First-principles data

actinium nickel palladium oxide (Ac2NiPdO6) [Fm-3m]; r2SCAN+U; magnetic moment: 0.00 μB/atom
CaCu5-type GdCo5; r2SCAN; magnetic moment: 0.12 μB/atom [lab value: saturation moment per atom = 0.2 μB (hexagonal, 0 K)]
titanium zinc oxide (Ti2Zn4O) [P-3m1]; r2SCAN; volume: 13.4 Å³/atom
rubidium platinum telluride (Rb2PtTe2) [Immm]; HSEsol; calculated least direct gap: 2.29 eV; density: 6.06 g/cm³; energy above competing phases: -54 meV/atom
Au3AsSe [R3m]; r2SCAN+D4; magnetic moment: 0.00 μB/atom
ytterbium palladium germanide (Yb2PdGe6) [Amm2]; r2SCAN; magnetic moment: 0.00 μB/atom
thallium telluride (Tl2Te5) [C2/m]; r2SCAN+rVV10; formation energy: -0.15 eV/atom
calcium aluminum thorium oxide (CaAl2ThO6) [R32]; HSE06; calculated least direct gap: 6.76 eV; density: 6.75 g/cm³
intermetallic Fe2NiBe3 [P6_3/mmc]; r2SCAN; density: 5.85 g/cm³; cohesive energy: 4.42 eV/atom; states at Fermi level: 0.548 per eV per atom
potassium silver vanadium sulfide (K2AgVS4) [Fddd], spin-unpolarized; r2SCAN+rVV10; formation energy: -1.11 eV/atom
lead manganese oxide (Pb2MnO4) [P4_2/mbc]; r2SCAN; largest atomic moment: 2.52 μB; magnetisation: 0.00 T; lead of parallel spins over the best other order: -5 meV per magnetic atom
AlV2BO8 [C2]; r2SCAN; electronic permittivity by r2SCAN: 3.03
actinium cobalt manganese oxide (Ac2CoMnO6) [C2/m]; PBE+U; magnetic moment: 0.60 μB/atom
ScCuSn [P63mc]; PBE; formation energy: -0.54 eV/atom
cesium potassium thallium bromide (Cs2KTlBr6) [Fm-3m]; r2SCAN+rVV10; magnetic moment: 0.00 μB/atom
LiTl2VO4 [Cmc21]; r2SCAN+rVV10; magnetic moment: 0.00 μB/atom
MnCo4P [P4/nmm]; r2SCAN; lead of parallel spins over the best other order: 89.9 meV per magnetic atom
GaTaO4 [Pnc2]; r2SCANh; calculated band gap: 4.91 eV [lab value: GaTaO4 (P2/c): band gap = 4.61 eV (powder, diffuse reflectance)]
SrZnSi2N4 [P2_1]; r2SCAN; volume: 11.7 Å³/atom
cesium technetium bromide (Cs2TcBr5) [P4/mmm]; r2SCAN+rVV10; volume: 38.1 Å³/atom
Zn2SiS4 [I-42m]; PBE; volume: 21.3 Å³/atom
Zr2BeB3 [P6/mmm]; r2SCAN; bulk modulus: 206 GPa
La2CuSbS5 [Ima2]; r2SCAN; shear modulus: 36 GPa; Young's modulus: 91 GPa
L10 NiPd; PBE; largest atomic moment: 0.83 μB; magnetisation: 0.48 T; size of the spin polarisation at Fermi level: 80 %; lead of parallel spins over the best other order: 58 meV per magnetic atom